Calculated properties

Ti8C5 (R-3m) was studied in GFN1-xTB (tight binding), where its volume equals 11.9 Å³ per atom.

Within PBE+D3(BJ), HgO (P3221) (-0.75% biaxial strain in the (0001) plane) (remark: without LO-TO splitting) is found to have a top optical phonon of 551 cm⁻¹.

ordered Hf0.5Zr0.5GeO4 (P2) (+1.12% shear deformation between [010] and [001]) was studied in r²SCAN, where its mean electron mass equals 0.50 electron masses.

Within MACE-MPA-0 (machine-learned potential), BVC2 (R3m) is found to have an elastic constant C11 of 281.3 GPa, an elastic constant C12 of 127.0 GPa, an elastic constant C13 of 103.0 GPa, an elastic constant C33 of 335.4 GPa and an elastic constant C44 of -21.51 GPa.

D019 Fe3Sn (P63/mmc) (no spin) was studied in GGA-PBEsol, where its density of states within about 0.2 eV of the Fermi level equals 3.081 states/eV per atom.

B1 AlN (at p = 1.5 GPa) was studied in MEAM (force field), where its volume equals 8.5 Å³ per atom. Measurements on AlN (P63mc) at ambient pressure find a volume of 10.43 Å³/atom (diffraction).

Within GGA-PBE, TaInSe2 (P-6m2) (+1.5% shear strain between [0001] and [1-100]) is found to have a calculated band gap of 0.00 eV.

A sheet of WMoS4 (+2% biaxial strain in its plane) was studied in GGA-PBE, where its mean distance to the nearest neighbour equals 2.427 Å, its height between the outermost atoms equals 3.094 Å, its shortest distance from Mo to its first shell of neighbours equals 2.430 Å and its longest distance from Mo to its first shell of neighbours equals 2.439 Å.

BaLaBiI8 (C2) was studied in MACE-MPA-0 (machine-learned potential), where its volume equals 40.9 Å³ per atom.

Within PET-OMat-S (machine-learned potential), AuNiS2 (R-3m) is found to have an elastic constant C44 of 15.03 GPa, a highest zone-centre vibration of the computed cell of 405.7 cm⁻¹, a Poisson's ratio (Hill average) of 0.359, a longitudinal speed of sound in a polycrystal of 4.041 km/s, a transverse speed of sound in a polycrystal of 1.894 km/s and an elastic Debye temperature of 243.4 K.

Within r²SCAN, ordered YIn0.5Ga0.5O3 (P-6m2) (under uniaxial strain of +2% in the [11-20] direction) is found to have a hole mass (harmonic mean over directions) of 1.209 m_e, an energy relative to the unstrained cell of 2.513 meV/atom and a uniaxial stress, positive in tension of 3.011 GPa.

Sn2GeSe3 (P-3m1) was studied in GGA-PBE, where its volume equals 26.0 Å³ per atom.